Calculated properties

In7GaSe5S3 (P3m1)
functional: evGW@r²SCAN
calculated widest gap near the Fermi level: 1.505 eV
calculated gap between filled and empty levels: 1.505 eV

RbMnO2 (P-1), neutral O monovacancy (V_O) (site 4 of 6), periodic cell with 24 atoms
functional: DD-r²SCANH
remark: not the ground state; doubtful: the run may have ended in a false, metastable or unconverged electronic or spin state
calculated widest gap near the Fermi level: 2.249 eV
calculated gap between filled and empty levels: 2.249 eV

Al2O3 (P21/c)
functional: hybrid DFT (HSE06)
calculated widest gap near the Fermi level: 6.218 eV
calculated gap between filled and empty levels: 6.218 eV
lab value: Al2O3 (α (sapphire), R-3c): band gap 8.8 eV

KAuI4O12 (P1), Sn substituting for I (site 3 of 4), 25% Sn
functional: hybrid DFT (HSE06)
calculated widest gap near the Fermi level: 1.951 eV
calculated gap between filled and empty levels: 0.000 eV

Tl3BS3 (P21/m), Al on the B site (Al_B), 1 in every 4 substituted
functional: r²SCAN+rVV10
calculated widest gap near the Fermi level: 1.266 eV
calculated gap between filled and empty levels: 1.266 eV

LaCrP2O8 (P-3), neutral H interstitial (H_i), periodic cell with 36 atoms
functional: r²SCAN+rVV10
remark: doubtful
calculated widest gap near the Fermi level: 1.306 eV

Cu2ZnI4 (I-42m)
functional: DFT (PBEsol)
calculated widest gap near the Fermi level: 1.662 eV
calculated gap between filled and empty levels: 1.662 eV
lab value: Cu2ZnI4 (I-42m): band gap 3.1 eV (film, optical absorption)

InGaAs2 (Pmm2)
functional: hybrid DFT (HSE06)
calculated widest gap near the Fermi level: 0.668 eV
calculated gap between filled and empty levels: 0.668 eV
lab value: Ga0.5In0.5As (alloy, F-43m): band gap 0.75 eV

3R-AgGaO2, Cr on the Ga site (Cr_Ga), 1 in every 7 substituted
functional: hybrid DFT (HSE06)
calculated widest gap near the Fermi level: 2.110 eV
calculated gap between filled and empty levels: 2.110 eV
net spin moment of the cell: 3 μB
largest spin moment on one atom: 2.895 μB
lab value: undoped AgGaO2 (R-3m): optical gap 2.38 eV (optical onset)

scheelite-type YVO4, Zn on the vanadium site (Zn_V), 1 in every 4 substituted
functional: B1WC
calculated widest gap near the Fermi level: 1.887 eV
calculated gap between filled and empty levels: 0.391 eV
net spin moment of the cell: 1.001 μB
largest spin moment on one atom: 0.652 μB
lab value: undoped YVO4 (I41/amd): band gap 3.5 eV (host of activated phosphor)

CdZn3S2Te2 (R3m), In on the Zn site (In_Zn) (next to 1 S and 3 Te), 1 in every 12 substituted
functional: hybrid DFT (HSE06)
calculated widest gap near the Fermi level: 0.541 eV
calculated gap between filled and empty levels: 0.000 eV

LiZrRhPb (F-43m), Sn on the Pb site (Sn_Pb), 1 in every 8 substituted
functional: DFT (r2SCAN)
calculated widest gap near the Fermi level: 1.353 eV
calculated gap between filled and empty levels: 1.353 eV

4M-YSeF, P on the Se site (P_Se) (site 1 of 4), dopant: P, 12.5%
functional: r²SCAN+D3(BJ)
remark: doubtful: the moment doesn't fit the electron count, so bands are partly filled on this k-mesh
calculated widest gap near the Fermi level: 1.512 eV
calculated gap between filled and empty levels: 0.000 eV

ZnSnSi2O7 (C2/c)
functional: evGW@r²SCAN
calculated widest gap near the Fermi level: 6.369 eV
calculated gap between filled and empty levels: 6.369 eV

Mg2SiO4 (Fd-3m), Mn substituting for Mg, 1 in 16
functional: HISS
calculated widest gap near the Fermi level: 5.890 eV
calculated gap between filled and empty levels: 5.890 eV
net spin moment of the cell: 5 μB
largest spin moment on one atom: 4.401 μB
lab value: undoped Mg2SiO4 (forsterite, Pnma): band gap 8.4 eV (single crystal)

Ba2HgSb2 (Cmc21), neutral Hg-on-Ba antisite (7-fold site), 30-atom cell
functional: r²SCANh
calculated widest gap near the Fermi level: 0.635 eV
calculated gap between filled and empty levels: 0.635 eV

Na2AuSb (Cmcm), Ge on the Sb site (Ge_Sb), dopant: Ge, 12.5%
functional: hybrid DFT (HSE06)
calculated widest gap near the Fermi level: 0.355 eV
calculated gap between filled and empty levels: 0.000 eV

α-Zn3V2O8, Nb on the Zn site (Nb_Zn) (site 2 of 2), 1 in every 6 substituted
functional: hybrid DFT (HSE06)
calculated widest gap near the Fermi level: 1.596 eV
calculated gap between filled and empty levels: 0.430 eV
net spin moment of the cell: 3 μB
largest spin moment on one atom: 0.772 μB
lab value: undoped Zn3V2O8 (Cmce): band gap 2.96 eV (powder, UV-vis absorption edge with integrating sphere)

GaAl3P3Sb (P3m1), In on the Ga site (In_Ga), 1 in every 4 substituted
functional: hybrid DFT (HSE06)
calculated widest gap near the Fermi level: 0.686 eV
calculated gap between filled and empty levels: 0.686 eV

MgCd7SSe7 (P3m1), Zn substituting for Cd (site 6 of 7), 1 in 21
functional: DFT (PBEsol)
calculated widest gap near the Fermi level: 0.696 eV
calculated gap between filled and empty levels: 0.696 eV

ZnGa2O4 (I41/amd), Ag on the Ga site (Ag_Ga), 1 in every 8 substituted
functional: vdW-DF2
remark: doubtful: the moment doesn't fit the electron count, so bands are partly filled on this k-mesh
calculated widest gap near the Fermi level: 0.495 eV
calculated gap between filled and empty levels: 0.000 eV

MgCd3S4 (P3m1), Cu on the Mg site (Cu_Mg), 1 in every 4 substituted
functional: hybrid DFT (HSE06)
calculated widest gap near the Fermi level: 1.329 eV
calculated gap between filled and empty levels: 0.954 eV
net spin moment of the cell: 1 μB
largest spin moment on one atom: 0.555 μB

CuInTe2 (I-42d)
functional: revPBE0
calculated widest gap near the Fermi level: 1.790 eV
calculated gap between filled and empty levels: 1.790 eV
lab value: band gap 1.0 eV

CaPdBN (P4/nmm), Sr substituting for Ca, 1 in 16
functional: HISS+SOC
calculated widest gap near the Fermi level: 0.363 eV
calculated gap between filled and empty levels: 0.363 eV

PbCd5Se6 (R3), neutral Cd monovacancy (V_Cd) (site 2 of 3), periodic cell with 24 atoms
functional: DSH+SOC
calculated widest gap near the Fermi level: 1.266 eV
calculated gap between filled and empty levels: 1.266 eV

stishovite (SiO2) (P42/mnm), Be on the Si site (Be_Si), 1 in every 16 substituted
functional: r²SCAN+D3(BJ)
calculated widest gap near the Fermi level: 6.711 eV
calculated gap between filled and empty levels: 0.000 eV
lab value: undoped SiO2 (P42/mnm): optical gap 8.75 eV (single crystal, 290 K, optical absorption threshold)

KNaMg2P2 (P4mm)
functional: DFT (PBEsol)
calculated widest gap near the Fermi level: 1.456 eV
calculated gap between filled and empty levels: 1.456 eV

CdZrF6 (Fm-3m), neutral Zr monovacancy (V_Zr), periodic cell with 32 atoms
functional: DFT (PBEsol)
calculated widest gap near the Fermi level: 5.084 eV
calculated gap between filled and empty levels: 0.000 eV

chalcopyrite AgInS2, Lu on the Ag site (Lu_Ag), dopant: Lu, 25%
functional: B1WC
calculated widest gap near the Fermi level: 0.421 eV
calculated gap between filled and empty levels: 0.000 eV
largest spin moment on one atom: 0.000 μB
lab value: undoped AgInS2 (tetragonal chalcopyrite, I-42d): band gap 1.87 eV

NaCaLuH6 (P-6)
functional: hybrid DFT (HSE06)
calculated widest gap near the Fermi level: 4.218 eV
calculated gap between filled and empty levels: 4.218 eV

TeO3 (R-3c), Pt on the Te site (Pt_Te), 1 in every 8 substituted
functional: sX-LDA
remark: doubtful: the run may have ended in a false, metastable or unconverged electronic or spin state
calculated widest gap near the Fermi level: 2.133 eV
calculated gap between filled and empty levels: 0.000 eV
largest spin moment on one atom: 0.437 μB
lab value: undoped TeO3 (VF3-type rhombohedral (phase I, beta-TeO3), R-3c): band gap 3.25 eV (powder)

CdZn4SeTe4 (Cm)
functional: DFT (PBEsol)
calculated widest gap near the Fermi level: 0.331 eV
calculated gap between filled and empty levels: 0.331 eV